Calculations on hexagonal AlN (P63/mmc) with PET-OMat-S (machine-learned potential) (remark: without LO-TO splitting) yield an ω_max(Γ) of 767 cm-1. As measured, AlN (F-43m) has a highest zone-centre phonon of 646 cm⁻¹ (film, infrared spectroscopic ellipsometry).